Computed values

r2SCAN gives a Lu6STe2(10-1) slab [No. 14] a work function of 2.9 eV.

an optimally tuned hybrid with spin-orbit coupling predicts that AlCuMg2Se4 [No. 121] has a calculated band gap of 3.2 eV.

r2SCAN gives CdTe3Zn2 [No. 9] a largest coupling of a longitudinal thickness vibration of 0.0 %, a largest longitudinal piezoelectric strain coefficient of 0.8 pC/N, a largest longitudinal piezoelectric stress coefficient of 0.04 C/m², a largest transverse coefficient e31,f of a clamped film of 0.04 C/m², a largest longitudinal piezoelectric voltage coefficient of 7.9 mV m/N and a largest harvesting figure e31,f²/ε of 0.0 GPa.

AMSET without the carriers' screening of phonons (r2SCAN's bands fitted to HSE06's, with spin-orbit coupling) predicts that HgSSeZn [No. 160] has a share of polar phonons in the pure crystal's scattering of electrons at 600 K of 96 %, a ratio of the best axis's peak power factor with electrons at 600 K by AMSET to the worst axis's at that doping of 1.1, a peak power factor with electrons at 600 K by AMSET along the best axis of 3.8 μW/(cm K²), a conductivity with 10¹⁹ electrons per cm³ at 600 K by AMSET of 194 S/cm and a mobility with 10¹⁹ electrons per cm³ at 600 K by AMSET of 121 cm²/(V s).

LDA gives a CuGe4Hf2(170) slab [No. 63] a work function of 4.6 eV.

r2SCAN, with independent particles gives Hg2In2Na [No. 139] a film's extinction coefficient k at 365 nm of 3.07 and a film's refractive index n at 365 nm of 1.33.

r2SCAN gives MnO4Ta [No. 2] a magnetic moment of 0.0 μB/atom.

G₀W₀@r2SCAN gives AlIn2P3 [No. 119] an electrons' onset of fast impact ionisation by G0W0 of 5.52 eV, a calculated band gap by G0W0, as the ionisation rates use it of 2.23 eV, a holes' onset of fast impact ionisation by G0W0 of 4.9 eV and a lifetime of electrons 15 eV above the conduction bottom by G0W0 of 0.46 fs.

r2SCAN predicts that spinel Cr2MgO4 has a mean linear thermal expansion at 300 K in the full quasi-harmonic approximation by r2SCAN of 4.7 10⁻⁶/K and a share of the positive part of the expansion at 300 K that modes with a negative Grüneisen parameter cancel, by r2SCAN of 4 %. As measured, it has a linear thermal expansion coefficient of 7.9 10⁻⁶/K (298 to 1273 K).

r2SCAN predicts that InNZr3 [No. 63] (spin-orbit: if heavy) has a phonon-limited resistivity at 300 K along the best direction in r2SCAN, with any correction for spin-orbit coupling of 17.06 μΩ cm, a ratio of the highest to the lowest resistivity by direction in r2SCAN, with any correction for spin-orbit coupling of 5.38, a phonon-limited resistivity at 77 K by Ziman's formula in r2SCAN, with any correction for spin-orbit coupling of 4.67 μΩ cm, a rise of the phonon-limited resistivity with temperature at 300 K in r2SCAN, with any correction for spin-orbit coupling of 0.379 % per K, a Drude lifetime of the electrons at 300 K in r2SCAN, with any correction for spin-orbit coupling of 11.6 fs and a plasma energy in r2SCAN, with any correction for spin-orbit coupling of 3.55 eV.

r2SCAN+rVV10 predicts that a CaHfS3(001) slab [No. 62] has a surface energy of 0.9 J/m2.

AMSET without the carriers' screening of phonons (r2SCAN's bands fitted to HSE06's, with spin-orbit coupling) gives Cd4NaP3 [No. 166] a mobility of electrons at 900 K by AMSET of 82 cm²/(V s), a peak power factor with electrons at 900 K by AMSET of 7.2 μW/(cm K²), a Seebeck coefficient with 10¹⁹ electrons per cm³ at 900 K by AMSET of -198 μV/K, a peak figure of merit with electrons at 900 K for an assumed lattice of 0.32, a mobility of electrons at 900 K by AMSET along the second-best axis of 111 cm²/(V s) and a rate at which polar phonons scatter electrons in the pure crystal at 900 K of 155.6 per ps.

Boltzmann equation in PET-OMat, on a structure that the potential relaxed and DFT didn't gives LaCrSbO6 [Cc] (temperature: 300) a mean width of the phonons, as a share of their frequency, at 300 K by the Boltzmann equation in a learned potential of 2.67 %, a share of the lattice thermal conductivity that is tunnelling between modes at 300 K by the Boltzmann equation in a learned potential of 12.78 %, a share of the heat-carrying phonons' scattering that is by four-phonon collisions at 300 K by the Boltzmann equation in a learned potential of 4.2 % and a free path beyond which half of the heat is carried at 300 K by the Boltzmann equation in a learned potential of 13.9 nm.

r2SCAN, for the best-conducting or the mean polarisation predicts that ZrSeBr [Pmmn] has an energy of the lowest plasmon for the best-conducting or the mean polarisation of 2.02 eV.

r2SCAN gives AsCl4Cs [No. 4] a formation energy of -1.3 eV/atom.

r2SCAN+rVV10 gives CuPt-ordered AsGa2P a calculated band gap of 1.5 eV. Experiment gives AsGa2P (alloy, F-43m) a band gap of 2.0 eV (300 K).

r2SCAN+rVV10 predicts that HgITe [No. 12] has a shear modulus of 8 GPa and a Young's modulus of 20 GPa.

HSE06 gives alpha-NaO3V a calculated least direct gap of 4.90 eV. In the lab, NaO3V (C2/c) shows a band gap of 3.1 eV (powder, 295 K, diffuse reflectance).

HSEsol gives AlGaSb2 [No. 122] a calculated least direct gap of 1.60 eV, a calculated band gap with spin-orbit coupling of 1.18 eV, a density of 4.97 g/cm³ and an energy above competing phases of 3 meV/atom.

Boltzmann equation in r2SCAN+rVV10 gives O3Sn2 [No. 14] (temperature: 300, grain: 20) a mean lattice thermal conductivity at 300 K by the Boltzmann equation in r2SCAN of 9.02 W/(m K), a lattice thermal conductivity in its worst direction at 300 K by the Boltzmann equation in r2SCAN of 3.04 W/(m K), a ratio of the best direction's lattice thermal conductivity to the worst's at 300 K by the Boltzmann equation in r2SCAN of 4.50, a mean width of the phonons, as a share of their frequency, at 300 K by the Boltzmann equation in r2SCAN of 1.00 %, a share of the lattice thermal conductivity that is tunnelling between modes at 300 K by the Boltzmann equation in r2SCAN of 2.00 % and a mean lattice thermal conductivity in r2SCAN at 300 K in grains of 20 nm of 2.54 W/(m K).

DD-RSH-CAM with spin-orbit coupling gives AlNOZn [No. 26] a calculated band gap of 4.5 eV.

r2SCAN predicts that AuCu3-type Ga3Lu has a magnetic moment of 0.0 μB/atom.

r2SCAN+rVV10 gives an orthorhombic O3SrZr(010) slab [No. 62] a surface energy of 1.4 J/m2.

r2SCAN+rVV10 gives Ba2S4V [No. 11] (remark: the magnetic order is undecided) a largest atomic moment of 0.85 μB and a magnetisation of 0.06 T.

r2SCAN gives Cr3Mg2S8Y [No. 166] a bulk modulus of 78 GPa.

r2SCAN predicts that Ba2FN [No. 166] (temperature: 300, carriers: electrons, doping: 19) has a mobility of electrons at 300 K by AMSET along the second-best axis of 18 cm²/(V s), a share of polar phonons in the pure crystal's scattering of electrons at 300 K of 99 %, a rate at which polar phonons scatter electrons in the pure crystal at 300 K of 164.1 per ps, a mobility with 10¹⁹ electrons per cm³ at 300 K by AMSET of 45 cm²/(V s), a conductivity with 10¹⁹ electrons per cm³ at 300 K by AMSET of 72 S/cm and a peak power factor with electrons at 300 K by AMSET along the best axis of 19.6 μW/(cm K²).

PBEsol+DMFT at 600 K with a U on the anions, paramagnetic, from the conductivity under 0.5 eV gives BiFeO4 [No. 109] (double counting: following, bands: pbesol, kelvin: 600, wavelength: 633) (remark: as a metal, which may be false) a plasma energy of the conductivity under 0.5 eV by DMFT of 0.72 eV.

r2SCAN gives a Cu2HgS3SeSi(110) slab [No. 8] a surface energy of 0.4 J/m2.

r2SCAN gives Gd2InO7Sb [No. 74] a lowest optical vibration of 39 cm⁻¹.

r2SCAN+U predicts that In2O7V2 [No. 12] (remark: without scattering by spins) has a lattice thermal conductivity along a at 300 K by the Boltzmann equation in r2SCAN+U of 4.54 W/(m K), a lattice thermal conductivity along b at 300 K by the Boltzmann equation in r2SCAN+U of 4.35 W/(m K), a lattice thermal conductivity along c at 300 K by the Boltzmann equation in r2SCAN+U of 4.63 W/(m K), a lattice thermal conductivity in its best direction at 300 K by the Boltzmann equation in r2SCAN+U of 4.71 W/(m K) and a mean lattice thermal conductivity with one isotope of each element at 300 K by the Boltzmann equation in r2SCAN+U of 4.49 W/(m K).

HSE06 with spin-orbit coupling gives CdP2 [No. 164] a calculated band gap of 0.0 eV. In experiments on CdP2 (phase not stated), the band gap is 2.02 eV.

r2SCAN gives C15 CaNi2 [No. 227] a mean ε2 of the transitions between bands from 800 to 2500 nm of 42.5, a mean absorption of a small sphere in water from 700 to 1350 nm of 5.0 μm² per μm³ and a mean absorption of a small sphere in water from 400 to 700 nm of 22.4 μm² per μm³.